| crystal | space group | case | theory | remark | result | experiment |
|---|---|---|---|---|---|---|
| LiAlS2 | R3m | - | PET-OMat-S (machine-learned potential) | - | B0 38 GPa | - |
| α-Si₃N₄ | P31c, no. 159 | - | HSE06 | - | calculated band-gap energy 6.10 eV | optical gap = 5.6 eV (powder, diffuse reflectance edge) |
| Ta₂O₅ | Cmmm, no. 65 | - | PBEsol | doubtful | conduction-band effective mass 0.39 m0 | - |
| YInN2 | R-3m | on the lattice of ScInN2 | PBE | - | elastic stiffness constant C33 401.1 GPa; elastic stiffness constant C44 106.5 GPa; isotropic Poisson ratio (VRH) 0.299; polycrystalline P-wave velocity 7.348 km/s; transverse elastic wave velocity in the polycrystal 3.931 km/s; Debye temperature from elastic constants 566.5 K | - |
| Ru₂PbSrO₆ | Pmma, no. 51 | Pmma site ordering, fraction of unlike pairs = 67% | PBE | - | enthalpy of formation -1.36 eV atom⁻¹ | - |
| In₂GaPAs₂ | I4̄m2, no. 119 | - | PBE | - | ρ_calc 5.004 g/cm^3; mean nearest-neighbour distance 2.551 Å; a 4.211 Å; cell parameter along the c axis 17.97 Å; average In-site bond length (4 nearest neighbors) 2.618 Å | - |
| SnO₂ | P3₁21, no. 152 | - | PBE | - | V/N 18.3 A^3/atom | SnO2 (P42/mnm): volume = 11.92 Å³/atom (diffraction) |
| Rh₂FeCuF₁₂ | P1̄, no. 2 | - | PBE | - | enthalpy of formation -1.68 eV atom⁻¹ | - |
| Hg₄MgSSe₄ | Imm2, no. 44 | - | PBEsol | - | ρ_calc 7.058 g/cm^3; mean nearest-neighbour distance 2.600 Å; a 4.295 Å; lattice parameter b 4.301 Å; cell parameter along the c axis 29.92 Å; average Hg-site bond length (4 nearest neighbors) 2.645 Å | - |
| AlGaAsSb | R3m, no. 160 | +1.5% (0001) biaxial strain | PBEsol | - | calculated lowest direct bandgap 0.323 eV | - |
| Mn₉Zn₂CuO₁₆ | C2, no. 5 | - | r²SCAN | - | maximum local spin moment 4.400 Bohr magnetons | - |
| AlBNP | P3m1 | - | PET-OMat-S (machine-learned potential) | - | elastic stiffness constant C44 65.00 GPa; isotropic Poisson ratio (VRH) 0.228; polycrystalline P-wave velocity 9.940 km/s; transverse elastic wave velocity in the polycrystal 5.898 km/s; Debye temperature from elastic constants 857.9 K | - |
| GeSiC | Imm2, no. 44 | +2% biaxial (001) strain at constant perpendicular cell length | GFN1-xTB (tight binding) | - | energy relative to the unstrained structure 10.26 meV per atom; mean in-plane stress σ∥ (positive = tensile) 5.183 GPa | - |
| InCu | R3̄m, no. 166 | 5 GPa | PBEsol | - | near-Fermi-level density of states (DOS, window half-width ≈ 0.2 eV) 0.344 states/eV per atom; mean carrier speed at the Fermi energy 11.92 10⁵ m/s | - |
| ordered InSe₀.₅S₀.₅ | P3̄m1, no. 164 | +0.5% (0001) biaxial strain | HSE06@PBE | - | calculated band-gap energy 1.17 eV | - |
| TiSiN₂O | Cc, no. 9 | - | rev-vdW-DF2 | doubtful | hole effective mass mh* harmonically averaged over directions 2.179 m0 | - |
| Ge₅Si | P3̄m1, no. 164 | -3% (0001) biaxial strain | r²SCAN | without LO-TO splitting | ω_max(Γ) 424 cm^-1 | - |
| TiNi₄GeO₈ | F4̄3m, no. 216 | +0.75% (111) biaxial strain | PBEsol | - | magnetization M 0.57 μ_B/atom | - |
| FeLiPO₄ | Fdd2, no. 43 | - | PBE+D2 | doubtful: it includes the strain energy of another functional's geometry | energy relative to the Pnma phase 48.44 meV per atom | - |
| Ba2HfZrTe6 | P-3m1 | - | PBE | - | enthalpy of formation -1.16 eV atom⁻¹ | - |
| NiLiP | P4/nmm, no. 129 | - | PBEsol | - | near-Fermi-level density of states (DOS, window half-width ≈ 0.2 eV) 0.689 states/eV per atom | - |
| NiPdGeSi | Pm, no. 6 | +4.5% (001) biaxial strain | PET-OMat-S (machine-learned potential) | - | V/N 14.9 A^3/atom | - |
| Ag2Cr3TaO8 | P63mc | - | PBE+U | - | enthalpy of formation -2.04 eV atom⁻¹ | - |
| ordered MoGe₀.₅Si₁.₅ | Amm2, no. 38 | - | r²SCAN | - | longest Mo bond length in the first coordination shell 2.708 Å | - |
| TaAlCSi | R3m, no. 160 | - | PET-OMAD-S (machine-learned potential) | - | enthalpy of formation -0.23 eV atom⁻¹ | - |
| TiSiC₂ | P3m1, no. 156 | - | PBEsol | - | B0 190 GPa | - |
| Ga₆P₂AsSb₃ | Pmm2, no. 25 | - | PBEsol | - | B0 63 GPa | - |
| Sn₂NiCo₂S₂ | C2/m, no. 12 | uniaxially strained by +2% along [001] | PBEsol | - | a 9.175 Å; lattice parameter b 5.294 Å; cell parameter along the c axis 5.441 Å; ρ_calc 7.400 g/cm^3; mean nearest-neighbour distance 2.292 Å; minimum distance from S to its nearest neighbors 2.150 Å | - |
| CdV₂Sc₂Mg | Cmmm, no. 65 | +1.6% (001) biaxial strain | PBEsol | - | longest V bond length in the first coordination shell 2.872 Å; out-of-plane strain normal to (001) -1.939 % | - |
| Ta₃Co₂CsO₁₀ | P4/mmm, no. 123 | - | PBE+U | - | enthalpy of formation -2.51 eV atom⁻¹ | - |
| 4H-SiC | P63mc | started as P63mc | PET-OMAD-S (machine-learned potential) | - | V/N 10.4 A^3/atom | SiC (R3m): volume = 10.34 Å³/atom (diffraction) |
| Ca₃Na₂Te₄ | P4̄3m, no. 215 | - | LDA | - | V/N 38.6 A^3/atom | - |